Crystal, Space group, Case, Theory, Volume [Å³ per atom], measured
MoKCl₅, "C2/c, monoclinic", -, r2SCAN+U+rVV10, 27.8, -
Sr4Hf1.857Ti1.143O10, I4/mmm, random alloy, r²SCAN, 13.7, -
Cu₆Ca₅O₁₂, "P2/c, monoclinic", -, r²SCAN, 12.2, volume 12.23 Å³/atom (diffraction)
Gd₀.₈₇₅Lu₀.₁₂₅TaO₄, "P2/c, monoclinic", random substitutional alloy, r²SCAN, 12.5, -
Cu0.25Ag0.75AlSe2, I-42d, random alloy, r²SCAN, 23.8, -
GdFe₀.₂₅V₀.₇₅O₃, "Pnma, orthorhombic", random substitutional alloy, r2SCAN+U, 11.5, -
PtTeSe, "P3̄m1, trigonal", random substitutional alloy, r2SCAN+rVV10, 23.2, -
V₀.₂₆₇Hg₀.₇₃₃Se, "F4̄3m, cubic", random substitutional alloy, r2SCAN+rVV10, 27.7, -
SrAl₀.₄Ga₃.₆O₇, "C2/c, monoclinic", random substitutional alloy, r²SCAN, 14.1, -
Hf₀.₇₅Zr₀.₂₅VSi, "P4/nmm, tetragonal", random substitutional alloy, r²SCAN, 15.9, -
Ba₂V₀.₅As₁.₅O₇, "P1̄, triclinic", random substitutional alloy, r²SCAN, 16.6, -
Sr(SeH)I, P63mc, -, r2SCAN+rVV10, 31.3, -
Ti2BN, Cmcm, -, r²SCAN, 10.1, -
MgCaRb₂Br₆, "Fm3̄m, cubic", -, r2SCAN+rVV10, 32.4, -
V₀.₅Ta₀.₅Si₂, "P6₂22, hexagonal", random substitutional alloy, r²SCAN, 13.5, -
Sc₄Se₃S, "Cmmm, orthorhombic", -, r²SCAN, 19.7, -